Calculated properties

Q: What does r2SCAN give for N4 Ta3 V3 [P4mm, tetragonal]?
A: The phonon-limited resistivity at 300 K is 28.0 μΩ cm.

Task: estimate the PBEsol result for ScNi4In [F-43m].
Answer: phonon-limited resistivity at 300 K 25.6 μΩ cm

Q: What does PBEsol give for Au1 Hf1 Ta1 [P4/nmm, tetragonal]?
A: The phonon-limited resistivity at 300 K is 29.3 μΩ cm.

Task: estimate the r2SCAN result for Mg1 Pd6 W1 [P4/mmm, tetragonal].
Answer: phonon-limited resistivity at 300 K 38.6 μΩ cm

Q: What does r2SCAN give for Mg2 O1 Sc6 [Fm-3m, cubic]?
A: The phonon-limited resistivity at 300 K is 69.8 μΩ cm.

Task: estimate the PBEsol result for Hf1 Mo1 N3 Zr1 [P63mc, hexagonal] (remark: doubtful).
Answer: phonon-limited resistivity at 300 K 135.5 μΩ cm

Q: What does PBEsol give for Al1 Rh2 Zn1 [Fm-3m, cubic]?
A: The phonon-limited resistivity at 300 K is 3.3 μΩ cm.

Q: What does PBEsol give for SrPt2SiAl [I-4m2] (on the lattice of SrPt2GaAl)?
A: The phonon-limited resistivity at 300 K is 18.9 μΩ cm.

Task: estimate the r2SCAN result for Lu4 O1 [Pm-3m, cubic].
Answer: phonon-limited resistivity at 300 K 71.9 μΩ cm

Q: What does r2SCAN give for Mo1 P4 Ta2 Ti1 [P3m1, trigonal] (remark: doubtful)?
A: The phonon-limited resistivity at 300 K is 59.9 μΩ cm.

Q: What does r2SCAN give for Pt2 Ru1 Zn1 [I-4m2, tetragonal]?
A: The phonon-limited resistivity at 300 K is 50.7 μΩ cm.

Task: estimate the r2SCAN result for In1 Nb5 [P4/mmm, tetragonal].
Answer: phonon-limited resistivity at 300 K 29.0 μΩ cm

Task: estimate the PBEsol result for Ge1 Ta1 V1 [Fmmm, orthorhombic].
Answer: phonon-limited resistivity at 300 K 81.4 μΩ cm

Task: estimate the PBEsol result for Nb1 Pd1 Pt1 Rh1 [I-4m2, tetragonal] (constrained to the NbRhPtCu lattice).
Answer: phonon-limited resistivity at 300 K 15.7 μΩ cm

Task: estimate the r2SCAN result for NbRh2Cu [P4/mmm] (on the lattice of ZrRh2Cu).
Answer: phonon-limited resistivity at 300 K 15.5 μΩ cm

Q: What does r2SCAN give for Ag2 Ca1 Sr1 [Fm-3m, cubic]?
A: The phonon-limited resistivity at 300 K is 15.3 μΩ cm.

Q: What does PBEsol give for Pd3 Rh1 Sc4 [P4/mmm, tetragonal]?
A: The phonon-limited resistivity at 300 K is 12.6 μΩ cm.

Task: estimate the r2SCAN result for Li2PtGa [F-43m].
Answer: phonon-limited resistivity at 300 K 8.7 μΩ cm

Task: estimate the PBEsol result for full-Heusler ScPd2Sn (+3% [001] uniaxial strain, lateral dimensions fixed).
Answer: phonon-limited resistivity at 300 K 62.3 μΩ cm
Experimentally, unstrained ScPd2Sn (Fm-3m) has a resistivity of 86.38 μΩ cm (polycrystal, 300 K, ac van der Pauw four-probe).

Task: estimate the r2SCAN result for Ag2 Ca3 Cu1 [Cmmm, orthorhombic].
Answer: phonon-limited resistivity at 300 K 13.1 μΩ cm

Q: What does PBEsol give for MgYAu2 [P63/mmc]?
A: The phonon-limited resistivity at 300 K is 20.2 μΩ cm.

Q: What does r2SCAN give for Zr3Ti3Ge2Si [P-62m]?
A: The phonon-limited resistivity at 300 K is 46.7 μΩ cm.

Q: What does PBEsol give for TiZn3 [P63/mmc]?
A: The phonon-limited resistivity at 300 K is 31.7 μΩ cm.

Q: What does PBEsol give for Ag2 Cu1 In1 [Imm2, orthorhombic]?
A: The phonon-limited resistivity at 300 K is 5.7 μΩ cm.

Task: estimate the PBEsol result for TiTa2WN4 [P3m1] (remark: doubtful).
Answer: phonon-limited resistivity at 300 K 57.1 μΩ cm

Q: What does PBEsol give for Cu2 Si1 [P-62m, hexagonal]?
A: The phonon-limited resistivity at 300 K is 15.5 μΩ cm.

Q: What does PBEsol give for Al2 La1 Pt2 [I4/mmm, tetragonal]?
A: The phonon-limited resistivity at 300 K is 21.6 μΩ cm.

Task: estimate the r2SCAN result for HfTiAl6 [P4/mmm].
Answer: phonon-limited resistivity at 300 K 10.3 μΩ cm

Q: What does r2SCAN give for Pt1 Si3 Sr1 [I4mm, tetragonal]?
A: The phonon-limited resistivity at 300 K is 23.2 μΩ cm.

Task: estimate the PBEsol result for Au1 Mg1 Zn2 [I4/mmm, tetragonal].
Answer: phonon-limited resistivity at 300 K 6.6 μΩ cm

Task: estimate the r2SCAN result for Al1 Nb2 W3 [R-3m, rhombohedral].
Answer: phonon-limited resistivity at 300 K 20.0 μΩ cm

Task: estimate the PBEsol result for Cu4 Ga2 Y1 [I4/mmm, tetragonal] (constrained to the YCu4Al2 lattice).
Answer: phonon-limited resistivity at 300 K 18.0 μΩ cm